When the (110) HfNbMnCo surface (space group F-43m) (6.5 Å thick) is calculated with optB88-vdW, the total magnetic moment per atom is 0.40 μB per atom.
We ran PBEsol on the (110) surface of HfRhCuZn (space group F-43m) (6.6 Å film) and found that its specific surface energy is 1.75 J/m².
When the point defect Cs_Ba in Ba3Cr2S6 (space group R-3c) (1 of 12 replaced) is calculated with HSE06 (remark: not the ground state), the theoretical largest energy gap near the Fermi level is 1.352 eV, the theoretical energy gap between occupied and unoccupied states is 0.337 eV, the net spin magnetisation per cell is 23 Bohr magnetons and the max. atomic spin moment ms is 3.066 Bohr magnetons.
We ran HSE06 on the (11-20) LiO surface (space group P-6m2) (4.7 Å thick) and found that its E_vac − E_CBM is 1.30 eV.
When the (100) YPd5Al2 surface (space group I4/mmm) (4.1 Å thick) is calculated with r2SCAN, the specific surface energy is 1.57 J/m².
We ran HISS on Lu2Si2O7 (space group P2_1/m) and found that its theoretical largest energy gap near the Fermi level is 7.831 eV and its theoretical energy gap between occupied and unoccupied states is 7.831 eV. As measured, Lu2Si2O7 (C2/m) has an optical gap of 7.15 eV (10 K, exciton peak in synchrotron VUV luminescence excitation).
We ran SevenNet-0 (machine-learned potential) on the point defect Bi_i× in Sr8ZnBi5 (space group I-4) (28-atom supercell, referenced to the pure elements) (remark: doubtful: a label or description may not fit the structure that was computed) and found that its energy of formation is -1.22 eV.
When Sr2CaAg3 (space group P-3m1) is calculated with PBEsol (remark: without LO-TO splitting), the highest phonon wavenumber at q = 0 (without LO–TO splitting) is 161 cm-1.